{"compound": "ordered Mo0.5W0.5S2", "system": "sheet", "method": "GGA-PBE", "mean nearest-neighbour distance [Å]": 2.414, "height difference Δz between the highest and lowest atoms [Å]": 3.135, "lattice constant a [Å]": 3.185, "unit-cell edge length b [Å]": 5.518, "average of the 6 shortest interatomic distances from the W site [Å]": 2.416}
{"compound": "Ga2AlAs3", "space_group": "Imm2", "system": "+2% biaxial strain in the (001) plane", "method": "GFN1-xTB (tight binding)", "remark": "without LO-TO splitting", "ω_max(Γ) [cm-1]": 310}
{"compound": "La2RuAlO6", "space_group": "R-3", "system": "-0.5% uniaxial strain along [0001]", "method": "SevenNet-l3i5 (machine-learned potential)", "strain energy [meV atom⁻¹]": 0.138, "uniaxial stress σ (positive in tension) [GPa]": -0.733}
{"compound": "Al4TeSeP2", "space_group": "Fmm2", "method": "GGA-PBEsol", "ρ_calc [g/cm³]": 3.756, "mean nearest-neighbour distance [Å]": 2.464, "lattice constant a [Å]": 6.228, "unit-cell edge length b [Å]": 9.523, "c-axis lattice parameter [Å]": 11.22, "average of the 2 shortest interatomic distances from the P site [Å]": 2.366}
{"compound": "delta-AuSn", "experimental value": "volume = 22.35 Å³/atom (diffraction)", "method": "GGA-PBE", "volume [Å^3/atom]": 23.8}
{"compound": "ordered InP0.5As0.5", "space_group": "Pm", "system": "Pm ordering, 56% unlike pairs", "method": "GFN1-xTB (tight binding)", "volume [Å^3/atom]": 27.3}
{"compound": "CuGaTi2O6", "space_group": "R3", "system": "+1.6% strain along [1-100], no Poisson relaxation", "method": "GGA-PBE", "remark": "doubtful", "effective mass of electrons [mₑ]": 3.49}
{"compound": "ordered AlP0.5As0.5", "space_group": "R3m", "system": "at 1 GPa", "method": "HSE", "calculated direct gap Eg,dir [eV]": 2.988}